Simulation summary

Mg(OH)2·H2O (#5) / HSE / calculated band-gap energy 5.06 eV
LuFe2O4 (#1) / r2SCAN+U / cell volume per atom 12.3 A^3/atom [measured: LuFe2O4 (R-3m): volume = 12.34 Å³/atom (diffraction)]